Simulation summary

Compound, Space group, System, Method, Remark, Result, experiment
tetragonal Os2GdSi2, I4/mmm, -, DFT (PBEsol), -, volume 16.6 Å³/atom, -
orthorhombic PtRu2Pd3Si3, Amm2, -, WC, -, density of states within about 0.2 eV of the Fermi level 0.548 states/eV per atom, -
Ge8S3Se3Te2, Pm, -, DFT-LDA, -, hole mass (harmonic mean over directions) 0.310 m_e, -
Y2ScAlN4, R-3m, +1% biaxial strain in the (10-10) plane, DFT-LDA, doubtful: the gap is so narrow that the bands may be crossed or inverted, computed band gap 0.13 eV, -
PbZnSTe, P4/mmm, at 1.5 GPa, WC, -, density of states within about 0.2 eV of the Fermi level 0.355 states/eV per atom; mean Fermi velocity 5.532 10⁵ m/s, -
PbSnSTe, R3m, -, DFT (PBE), -, lowest optical phonon at the zone centre (negative if imaginary) 28.73 cm⁻¹, -
orthorhombic VTiGe4, F222, -, PET-MAD-S 1.6 (machine-learned potential), without LO-TO splitting, highest zone-center phonon 330 cm-1, -
AlB5N6, P-6m2, at 0.5 GPa, r²SCAN+D3(BJ), -, computed band gap 3.93 eV, -
Zn2GaAl3O8, Cm, -3% biaxial strain in the (010) plane, DFT-LDA, doubtful, hole mass (harmonic mean over directions) 1.560 m_e, -
fluorite cadmium(II) fluoride, Fm-3m, -1% (111) biaxial strain, DFT (PBE), -, volume 13.7 Å³/atom, unstrained CdF2 (Fm-3m): volume = 13.03 Å³/atom (diffraction)
monoclinic Mo4SSeTe6, Pm, under uniaxial strain of +1% in the [010] direction, PBE+D3(BJ), -, computed band gap 0.32 eV, -
monoclinic NbScSr4O8, C2/m, under uniaxial strain of -0.5% in the [010] direction, DFT (PBE), -, lattice constant a 13.42 Å; lattice constant b 4.027 Å; lattice constant c 8.124 Å; density 4.893 g/cm³; mean distance to the nearest neighbour 2.146 Å; shortest distance from Sr to its first shell of neighbours 2.401 Å, -